Simulation summary

Formula, Space group, Case, Method, Volume [Å³ per atom], measured
RuCoNiCu2Al5, Amm2, -2.4% uniaxial strain along [001], PET-OMat-S (machine-learned potential), 12.6, -
beta-gallium(II) sulfide, -, P = 2 GPa, HSE06+D3, 20.6, GaS (P63/mmc) at ambient pressure: volume 21.57 Å³/atom (diffraction)
Ga2Al4N3P3, Cm, -1% biaxial strain in the (100) plane, DFT (PBEsol), 14.8, -
triclinic C3Cu2S3, "P-1, No. 2", -, DFT (PBEsol), 14.4, -